## In4AlBAs6 (space group P3m1)
PET-OMAD-S (machine-learned potential) results
volume per atom: 25 Å³ per atom

## In4GaNAs4 (space group I4mm)
SevenNet-l3i5 (machine-learned potential) results
volume per atom: 22 Å³ per atom

## MgZn2O3 (space group P3m1)
PBEsol results
volume per atom: 12 Å³ per atom

## monoclinic PtNi₃Si₄ (platinum nickel silicide) (space group Pm)
PBE results
volume per atom: 13 Å³ per atom

## tetragonal Bi₂YO₄Cl (space group P4/mmm), ε_biax = +0.75% in the (110) plane
PET-OMat-S+D3(BJ) (machine-learned potential) results
volume per atom: 17 Å³ per atom
experimental value: unstrained Bi2YO4Cl (P4/mmm): volume 16.46 Å³/atom (diffraction)

## cubic HfZr₃C₄ (hafnium zirconium carbide) (space group Pm-3m), ε_biax = +1.2% in the (110) plane
PBEsol results
volume per atom: 13 Å³ per atom

## tetragonal HfO₂
revPBE results
volume per atom: 12 Å³ per atom
experimental value: HfO2 (P21/c): volume 11.53 Å³/atom (diffraction)

## monoclinic AlScGaInO₆ (space group Cm), ε_biax = -1.2% in the (001) plane
BLYP results
volume per atom: 12 Å³ per atom

## M'-type TaYO₄, ε_biax = +2.4% in the (001) plane
PBEsol results
volume per atom: 13 Å³ per atom
experimental value: unstrained TaYO4 (P2/c): volume 12.25 Å³/atom (diffraction)

## tetragonal W₄PI (space group P4mm)
rev-vdW-DF2 results
volume per atom: 18 Å³ per atom

## wurtzite AlAs, ε_biax = -3% in the (0001) plane
PBE+D2 results
volume per atom: 22 Å³ per atom
experimental value: unstrained AlAs (F-43m): volume 22.67 Å³/atom (diffraction)

## orthorhombic TiNiSi₄ (titanium nickel silicide) (space group Amm2), pressure: 8 GPa
MACE-MPA-0 (machine-learned potential) results
volume per atom: 12 Å³ per atom

## cubic Ce-Zr-Ni compound CeZrNi₄ (space group F-43m)
PBEsol results
volume per atom: 14 Å³ per atom

## trigonal Al₂NP (space group P3m1)
LDA results
volume per atom: 15 Å³ per atom

## SbB3N4 (space group Pmm2)
rev-vdW-DF2 results
volume per atom: 13 Å³ per atom

## monoclinic Cu₂V₄O₁₁ (copper vanadium oxide) (space group C2/m)
PBE+U results
volume per atom: 12 Å³ per atom